How well do first-principles methods describe trigonal YOF?

Lattice constant a
- calculated, DFT (PBEsol): 3.773 Å
- calculated, rVV10: 3.828 Å
- calculated, r2SCAN meta-GGA: 3.797 Å
- experiment: 3.82 Å
- experiment: 3.826 Å (rhombohedral, hexagonal axes)
- experiment: 3.797 Å (rhombohedral, powder, hexagonal axes, X-ray diffraction)
- experiment: 3.798 Å (powder X-ray diffraction)

Formation energy
- calculated, DFT (PBE): -3.887 eV/atom
- calculated, r2SCAN+D4: -4.254 eV/atom
- calculated, r2SCAN meta-GGA: -4.209 eV/atom
- calculated, HSE06 hybrid DFT: -4.049 eV/atom
- calculated, DFT (PBEsol): -3.977 eV/atom
- calculated, r2SCAN+rVV10: -4.266 eV/atom
- calculated, r2SCANh: -4.245 eV/atom
- calculated, HSE06+D3: -4.136 eV/atom
- experiment: -1235 kJ/mol, or -4.266 eV/atom (formation enthalpy, powder, 298 K, oxide melt drop solution calorimetry)

Band gap
- calculated, DFT (PBEsol): 4.96 eV
- calculated, DFT-LDA: 4.90 eV
- calculated, DFT (PBE): 5.03 eV
- calculated, LAK: 5.65 eV
- calculated, G0W0 with spin-orbit coupling: 7.62 eV
- calculated, r2SCAN meta-GGA: 5.49 eV
- calculated, HSE06+D3: 6.69 eV
- calculated, HSE06+D3(BJ): 6.60 eV
- calculated, DD-RSH-CAM with spin-orbit coupling: 8.53 eV
- calculated, GW (G₀W₀@r2SCAN): 7.62 eV
- calculated, GW (G₀W₀@PBEsol): 7.22 eV
- calculated, mBJ: 6.62 eV
- calculated, GW (G₀W₀@PBE): 7.16 eV
- calculated, HSE03: 6.40 eV
- experiment: 7.2 eV (powder)

Lattice constant c
- calculated, rVV10: 19.05 Å
- calculated, DFT (PBEsol): 18.81 Å
- calculated, r2SCAN meta-GGA: 18.9 Å
- experiment: 18.886 Å (powder X-ray diffraction)
- experiment: 18.89 Å (rhombohedral, powder, hexagonal axes, X-ray diffraction)
- experiment: 18.97 Å (hexagonal)

Volume
- calculated, PET-MAD-S 1.6 (machine-learned potential): 13.17 Å³/atom
- calculated, rVV10: 13.43 Å³/atom
- calculated, SevenNet-l3i5 (machine-learned potential): 13.56 Å³/atom
- calculated, HSE06+D3: 12.8 Å³/atom
- calculated, PET-OMAD-S (machine-learned potential): 12.89 Å³/atom
- calculated, r2SCAN meta-GGA: 13.11 Å³/atom
- calculated, PET-OMat-S (machine-learned potential): 13.37 Å³/atom
- calculated, SevenNet-0 (machine-learned potential): 13.53 Å³/atom
- calculated, DFT (PBE): 13.41 Å³/atom
- calculated, DFT-LDA: 12.31 Å³/atom
- calculated, r2SCAN+D3(BJ): 13.01 Å³/atom
- calculated, HSE06 hybrid DFT: 13.09 Å³/atom
- calculated, r2SCANh: 13.04 Å³/atom
- calculated, DFT (PBEsol): 12.89 Å³/atom
- experiment: 13.10 Å³/atom (diffraction)

Density
- calculated, DFT (PBEsol): 5.322 g/cm³
- calculated, r2SCANh: 5.26 g/cm³
- calculated, rVV10: 5.105 g/cm³
- calculated, DFT (PBE): 5.11 g/cm³
- calculated, r2SCAN+rVV10: 5.28 g/cm³
- calculated, r2SCAN+D4: 5.26 g/cm³
- calculated, HSE06 hybrid DFT: 5.24 g/cm³
- calculated, r2SCAN meta-GGA: 5.23 g/cm³
- calculated, HSE06+D3: 5.36 g/cm³
- experiment: 5.23 g/cm³ (rhombohedral, powder, X-ray density, X-ray diffraction)